DFT results

## hafnium zirconium niobium nitride Hf2Zr3NbN6 (space group #156), under +3.6% shear between [1-100] and [0001]
DFT (r2SCAN) results
density of states within about 0.4 eV of the Fermi energy: 0.270 states/eV per atom

## CoCO3 (space group R-3c), spins ferromagnetic
TPSS results
magnetic moment per atom: 0.60 μ_B/atom

## rhombohedral BaTiO3 (space group R3m)
rigid-ion Morse (force field) results
remark: doubtful
shear modulus (VRH average): 87.54 GPa
aggregate Young's modulus Y (VRH): 222.7 GPa
C11: 227.5 GPa
C12: 130.5 GPa
C44: 129.9 GPa
ν (Hill average): 0.272
experimental value: BaTiO3 (P4mm): Young's modulus 118 GPa (ceramic); BaTiO3 (tetragonal, P4mm): shear modulus 67 GPa (polycrystal, 293 K, isotropic average from single-crystal data), Poisson's ratio 0.332 (293 K, polycrystal average from single-crystal data)

## yttrium iron aluminum oxide Y2FeAlO6 (space group #225), under an applied pressure of 5 GPa
PBE+U results
largest atomic spin magnetic moment: 4.322 μB

## niobium platinum sulfide NbPtS4 (space group #10)
PBE+D3(BJ) results
total density of states (TDOS) at EF: 0.682 states/eV per atom

## C14 Laves phase TiFe2 (space group P63/mmc), -2.4% biaxial strain in the (0001) plane
DFT (LDA) results
density of states within about 0.4 eV of the Fermi energy: 1.266 states/eV per atom
spin polarization ratio near the Fermi energy: -0.56 %
energy difference ΔE with respect to the unstrained lattice: 19.39 meV/atom
half-trace of the in-plane stress tensor (compression negative): -11.32 GPa

## iron iodide FeI2, sheet, biaxial in-plane strain ε = +2.4%
HSE03 results
computed electronic band gap: 0.00 eV

## gadolinium indium nitride GdInN2 (space group #166), +1% (0001) biaxial strain
DFT (r2SCAN) results
largest atomic spin magnetic moment: 6.752 μB

## iron bismuth oxide FeBiO3 (space group #221)
DFT (r2SCAN) results
volume: 11.6 Å³ per atom
experimental value: FeBiO3 (R3c): volume 12.48 Å³/atom (diffraction)

## Ba2YNbO6 (space group Fm-3m), +1% biaxial strain in the (111) plane
DFT-PBEsol results
remark: doubtful: the result may have an error that comes from the set-up or the analysis
directional harmonic mean hole mass ⟨1/mh*⟩⁻¹: 1.469 m_e

## VSn3S7Se (space group #156)
hybrid DFT (HSE06) results
largest atomic spin magnetic moment: 1.236 μB

## sodium manganese arsenide NaMnAs (space group #129), +2.4% (110) biaxial strain
DFT-PBE results
computed electronic band gap: 0.28 eV

## CaFe2OS2 (space group #59)
SCAN results
magnetic moment per atom: 1.33 μ_B/atom

## ruthenium germanide RuGe (space group #221)
DFT-PBEsol results
incompressibility: 236 GPa

## V12AlGe3 (space group Pmmm)
DFT-PBE results
volume: 13.6 Å³ per atom

## BaSrNb2O6 (space group Fm-3m)
SevenNet-0 (machine-learned potential) results
wavenumber of the lowest-lying optical phonon at the Brillouin zone centre (negative if imaginary): 63.60 cm^-1

## HfTiGe2Si2 (space group #5), uniaxial [001] strain of -0.8%
DFT-PBE results
density of states within about 0.2 eV of the Fermi energy: 0.349 states/eV per atom
energy difference ΔE with respect to the unstrained lattice: 0.938 meV/atom
tension-positive uniaxial stress: -2.204 GPa

## VHfS2Se2, sheet, +1% uniaxial strain along the shortest lattice vector
DFT-PBEsol results
density of states within about 0.2 eV of the Fermi energy: 0.483 states/eV per atom
spin polarization ratio near the Fermi energy: 78.23 %
largest atomic spin magnetic moment: 1.070 μB
energy difference ΔE with respect to the unstrained lattice: 0.667 meV/atom
uniaxial stress as force per unit width (positive for tension): 0.695 N/m

## barium strontium tin hydride Ba2SrSnH8 (space group #99)
PBE+D3(BJ) results
theoretical density: 4.434 g/cm³
mean distance to the closest neighbouring atom: 2.296 Å
a: 4.328 Å
length of lattice vector c: 9.776 Å
average distance from the Sr site to its 5 nearest neighbors: 2.356 Å

## copper manganese iron sulfide CuMn4FeS8 (space group #216)
DFT-PBEsol results
formation energy from the elements: -0.61 eV/atom

## KMgH3 (space group Pm-3m), +1.5% biaxial strain in the (001) plane, other dimensions held
DFT (r2SCAN) results
computed Eg (direct): 5.125 eV

## titanium oxide TiO2 (space group #227)
DFT-PBE results
computed electronic band gap: 3.23 eV
experimental value: TiO2 (phase not stated): band gap 3.0 eV (298 K)

## Ga2Al3As4P (space group #160)
SevenNet-0 (machine-learned potential) results
incompressibility: 67 GPa

## NiCu intermetallic (space group #12), uniaxial [010] strain of -2.4%
DFT (LDA) results
mean Fermi velocity ⟨vF⟩: 2.462 10⁵ m/s
energy difference ΔE with respect to the unstrained lattice: 5.024 meV/atom
tension-positive uniaxial stress: -6.486 GPa

## galena (PbS) (space group #225), +1.5% (001) biaxial strain
DFT (r2SCAN) results
energy difference ΔE with respect to the unstrained lattice: 5.210 meV/atom
half-trace of the in-plane stress tensor (compression negative): 2.077 GPa

## 4H-Ge (space group P63/mmc), +2.4% biaxial strain in the (0001) plane
GFN1-xTB (tight binding) results
volume: 25.1 Å³ per atom
experimental value: unstrained Ge (Fd-3m): volume 22.63 Å³/atom (298 K, diffraction)

## Mg3Sn intermetallic (space group #194)
DFT-PBEsol results
volume: 22.1 Å³ per atom

## Bi3TeSe2 (space group #164), -1.5% (0001) biaxial strain
PET-OMat-S+D3(BJ) (machine-learned potential) results
energy difference ΔE with respect to the unstrained lattice: 1.686 meV/atom
half-trace of the in-plane stress tensor (compression negative): -0.571 GPa

## GeBiSbTe4 (space group #119), under an applied pressure of 2 GPa
DFT-PBE results
volume: 31.7 Å³ per atom

## Nb8CN7 (space group #12), uniaxial [100] strain of +1%
DFT (LDA) results
computed electronic band gap: 0.00 eV

## Ir5Sn7 intermetallic (space group #107)
PET-MAD-S 1.6 (machine-learned potential) results
volume: 20.0 Å³ per atom

## SnHgSeTe (space group Pmm2)
LDA (VWN) results
density of states within about 0.2 eV of the Fermi energy: 0.214 states/eV per atom
mean Fermi velocity ⟨vF⟩: 6.620 10⁵ m/s